Simulation summary

Crystal  Symmetry  Case  observed  Method  Remark  top zone-centre optical mode [1/cm]
IrCoAl4  P4/mmm, #123  -  -  MACE-MPA-0 (machine-learned potential)  without LO-TO splitting  365
ordered Si0.5Ge0.5  Pmma, #51  [010]–[100] shear strain: +5.4%  Si0.5Ge0.5 (diamond-type random alloy, Fd-3m): highest zone-centre phonon = 490 cm⁻¹ (film, 300 K, Raman scattering)  GGA-PBE  without LO-TO splitting  466
β-indium monoselenide  -  biaxially strained by +1.6% in the (0001) plane  unstrained InSe (P63/mmc): highest zone-centre phonon = 227 cm⁻¹ (micro-Raman at room temperature)  DFT-LDA  without LO-TO splitting  222
NiAl5  R-3c  -  -  MACE-MPA-0 (machine-learned potential)  without LO-TO splitting  341